1. cotunnite-type SnCl₂ (Pnma, orthorhombic): vdW-DF3-opt2 formation energy per atom -1.22 eV atom⁻¹; vs expt.: formation enthalpy = -325.1 kJ/mol, or -1.123 eV/atom (298 K)
2. Cs₂AgF₄ (cesium silver fluoride) (Cmce, orthorhombic): r2SCAN0 formation energy per atom -2.35 eV atom⁻¹
3. CsCl-type TiCo: MACE-MPA-0 (a learned potential that was trained on PBE), at its own relaxed structure and not DFT's formation energy per atom -0.39 eV atom⁻¹; vs expt.: formation enthalpy = -0.428 eV/atom (298 K, direct synthesis calorimetry)
4. scheelite-type BaMoO4 (I41/a): r2SCANh formation energy per atom -2.74 eV atom⁻¹; vs expt.: formation enthalpy = -1545.6 kJ/mol (precipitated)
5. ErAG (Er₃Al₅O₁₂): vdW-DF-cx formation energy per atom -3.44 eV atom⁻¹
6. BaMnF4 (Cmc21): MS2 formation energy per atom -3.18 eV atom⁻¹
7. KV₂O₄(IO₃)₃ (Ima2, orthorhombic): revTPSS formation energy per atom -1.17 eV atom⁻¹
8. intermetallic RhPb (P6/mmm, hexagonal): r²SCAN formation energy per atom -0.14 eV atom⁻¹; vs expt.: formation enthalpy = -33 kJ/mol (high-temperature direct synthesis calorimetry)
9. TiS3 (P21/m): DFT-LDA formation energy per atom -1.11 eV atom⁻¹
10. Na₃Li(SO₄)₂·6H₂O (R3c, rhombohedral): BEEF-vdW formation energy per atom -1.34 eV atom⁻¹
11. CaV2O6 (C2/m): PBE+D3 formation energy per atom -2.60 eV atom⁻¹; vs expt.: formation enthalpy = -2329.3 kJ/mol (single crystal, 298 K)
12. β-AgI (P6₃mc, hexagonal): HSE06+D3 formation energy per atom -0.27 eV atom⁻¹; vs expt.: formation enthalpy = -61.8 kJ/mol, or -0.32 eV/atom (iodargyrite, 298 K)
13. BiCu3O2(SeO3)2Cl (Pmmn): RPBE formation energy per atom -0.67 eV atom⁻¹
14. A15 Cr₃Ga: optB86b-vdW formation energy per atom -0.05 eV atom⁻¹; vs expt.: formation enthalpy = -47.1 kJ/mol (give or take 0.019, by high-temperature direct synthesis calorimetry)
15. GdSi (gadolinium silicide) (Pnma, orthorhombic): rVV10 formation energy per atom -0.72 eV atom⁻¹
16. monoclinic NiWO₄: BLYP formation energy per atom -1.82 eV atom⁻¹; vs expt.: formation enthalpy = -270.9 kcal/mol (298 K)
17. intermetallic Fe₂MnGa (Fm3̄m, cubic): r2SCAN+rVV10 formation energy per atom -0.07 eV atom⁻¹
18. SrAuSi3 (I4mm): BEEF-vdW formation energy per atom -0.29 eV atom⁻¹
19. palladosilicide (Pd₂Si): PET-OMat (a learned potential that was trained on PBE), at its own relaxed structure and not DFT's formation energy per atom -0.69 eV atom⁻¹; vs expt.: formation enthalpy = -240.2 kJ/mol
20. orthorhombic Mo₂C, with r2SCAN cell and atomic positions: RPA formation energy per atom -0.15 eV atom⁻¹; vs expt.: formation enthalpy = -52.3 kJ/mol (orthorhombic, 298 K)
21. Eu₂O₂(SO₄) (C2/c, monoclinic): vdW-DF2 formation energy per atom -2.51 eV atom⁻¹
22. beta-Ga2O3 (C2/m): RPBE formation energy per atom -1.66 eV atom⁻¹; vs expt.: formation enthalpy = -260.3 kcal/mol (β, 298 K)
23. ZrS3 (P21/m): HSEsol formation energy per atom -1.43 eV atom⁻¹; vs expt.: formation enthalpy = -619.8 kJ/mol (powder, assessed value from Chemical Thermodynamics of Zirconium)
24. Y₃Sc₂Al₃O₁₂ (yttrium scandium aluminum oxide) (Ia3̄d, cubic): revPBE formation energy per atom -3.22 eV atom⁻¹